Simulation summary

| Formula | Space group | Theory | Result | experiment |
|---|---|---|---|---|
| lithium aluminum oxide LiAlO₂ | Pna2₁ | DFT-r2SCAN | mass per unit volume 2.725 g/cm³; mean NN distance 1.812 Å; unit cell dimension a 5.259 Å; cell parameter along the b axis 6.259 Å; lattice parameter c 4.881 Å; average distance between Al and its 4 nearest neighbours 1.765 Å | density 2.685 g/cm³ (β, orthorhombic), a = 5.28, b = 6.3, c = 4.9 Å (on the paper's own axes) |
| YOI | P4/nmm | PBE+D3(BJ) | unit cell dimension a 3.914 Å; lattice parameter c 9.099 Å; mass per unit volume 5.522 g/cm³; mean NN distance 2.612 Å; average distance between Y and its 4 nearest neighbours 2.242 Å | a = 3.92 Å |
| scandium indium oxide ScIn₃O₆ | R3 | DFT-PBEsol | E_f -2.14 eV atom⁻¹ | - |
| calcium magnesium fluoride CaMgF₄ | I4₁md | DFT (LDA) | energy relative to the composition-weighted average of MgF₂ and CaF₂ in their P42/mnm forms 35.49 meV/atom | - |